Calculated properties

Calculations on Li4CoF7 in P1 with r2SCAN+U yield a formation energy of -2.82 eV per atom.

Calculations on Tl$_3$Yb in Pm-3m, cubic with r²SCAN yield a density of 12.06 g/cm³, an energy above competing phases of -17 meV/atom and a cohesive energy of 2.36 eV/atom.

With r²SCAN, we obtain for cubic perovskite RbZnF3 in Pm-3m a volume of 13.9 Å³ per atom. Measurements on RbZnF3 (P63/mmc) find a volume of 14.50 Å³/atom (diffraction).

Calculations on Li3As in P63/mmc with AMSET without the carriers' screening of phonons (r2SCAN's bands fitted to HSE06's, with spin-orbit coupling) yield a mobility of electrons at 600 K by AMSET of 58 cm²/(V s), a peak power factor with electrons at 600 K by AMSET of 8.9 μW/(cm K²), a Seebeck coefficient with 10¹⁹ electrons per cm³ at 600 K by AMSET of -275 μV/K, a peak figure of merit with electrons at 600 K for an assumed lattice of 0.38, a mobility of electrons at 600 K by AMSET along the second-best axis of 50 cm²/(V s) and a rate at which polar phonons scatter electrons in the pure crystal at 600 K of 106.5 per ps.

With r²SCAN, we obtain for Au$_2$C$_3$Ti$_5$ in R-3m, rhombohedral a ratio of the second-greatest to the greatest of the three principal plasma energies of 1, a share of sunlight that a flat surface absorbs of 44 %, a transmittance of daylight through a film 10 nm thick of 27 %, a plasmonic quality −ε1/ε2 at 633 nm of 0.00, a reflectance at 633 nm of 47 % and a contrast of the reflectance between polarisations at 633 nm of 4 points.

With PBEsol, we obtain for FeV$_3$ (211) in Pm-3n, cubic (no spin) a work function of 4.21 eV.

With r²SCAN, we obtain for ScIn2Se4 in R-3m a spread of the superconducting gap over the Fermi surface in r2SCAN, with any correction for spin-orbit coupling of 52 %, a London penetration depth without defects in r2SCAN, with any correction for spin-orbit coupling of 136 nm, a coherence length without defects in r2SCAN, with any correction for spin-orbit coupling of 24 nm, a product of λ and the phonons' mean square energy in r2SCAN, with any correction for spin-orbit coupling of 121 meV² and a logarithmic mean energy of the phonons that couple in r2SCAN, with any correction for spin-orbit coupling of 6.5 meV.

Calculations on In$_2$P$_4$SnZn in I-4, tetragonal with HSE06 yield a highest vibration at Γ, without the longitudinal shift, in HSE06 of 357 cm⁻¹, a strength of the strongest infrared line in HSE06 of 1574 km/mol per formula unit, a strength per volume of all the infrared lines in HSE06 of 14.64 km/mol per Å³, a share of the strongest infrared line in the strength of all, in HSE06 of 56 % and a frequency of the strongest infrared line in HSE06 of 308 cm⁻¹.

With r²SCAN, we obtain for InSnO3 in P-31m a calculated least direct gap of 1.70 eV.

With r2SCAN with the coupling to phonons, we obtain for COTi$_4$ in I-4m2, tetragonal a Sommerfeld coefficient γ in r2SCAN of 10.81 mJ/(mol K²).

Calculations on MgMnTe$_2$ in P-4m2, tetragonal with r²SCAN yield a density of 4.25 g/cm³, an energy above competing phases of 13 meV/atom and a cohesive energy of 3.19 eV/atom.

With r2SCAN+U, we obtain for Ho$_3$O$_7$W in C222$_1$, orthorhombic a formation energy of -3.50 eV per atom.

With r2SCAN, from the optical spectrum, we obtain for InPt$_4$Sc$_3$ in Pmma, orthorhombic a plasma energy of the free electrons of 5.59 eV.

Calculations on CMg$_2$Mn$_6$N in P4/mmm, tetragonal with r²SCAN yield a volume of 13.3 Å³ per atom.

With r2SCAN, for the best-conducting or the mean polarisation, we obtain for B$_{12}$LiY in Fm-3m, cubic a photon energy at which transitions between bands give an ε2 of 1 for the best-conducting or the mean polarisation of 2.22 eV and an energy of the lowest plasmon for the best-conducting or the mean polarisation of 0.52 eV.

Calculations on BaO$_6$Te$_2$ in Cmcm, orthorhombic with r²SCAN yield an electronic permittivity by r2SCAN of 4.19.

Calculations on rhombohedral perovskite GaLaO$_3$ with G0W0@r2SCAN, with spin-orbit coupling where it matters, at 300 K yield a density-of-states mass of the holes by G0W0 of 7.07 mₑ.

Calculations on β-AlCo with r2SCAN+rVV10 yield a net magnetic moment of 0.00 μB per atom.

With r2SCAN+rVV10, we obtain for ZnHPO$_4$·H$_2$O (010) in P-1, triclinic a surface energy of 0.48 J/m².

Calculations on Ca2TiRuO6 in P21/c with r2SCAN, with independent particles yield a film's extinction coefficient k at 365 nm of 1.08 and a film's refractive index n at 365 nm of 2.32.

With Meep, on r2SCAN, we obtain for Au$_3$Ga$_2$Rb in Pnma, orthorhombic a wire-grid extinction ratio at 193 nm of 10.2 dB and a wire-grid transmittance at 193 nm of 22 %.

Calculations on Ba4Bi2O in I4mm with r²SCAN yield a density of 6.16 g/cm³, an energy above competing phases of -62 meV/atom and a cohesive energy of 3.93 eV/atom.

With r2SCAN+rVV10, we obtain for BiIO$_3$Te in P2$_1$/c, monoclinic a bulk modulus of 29 GPa.

Calculations on MnO$_6$PtS in P-31c, trigonal with r2SCAN+U yield a net magnetic moment of 0.00 μB per atom.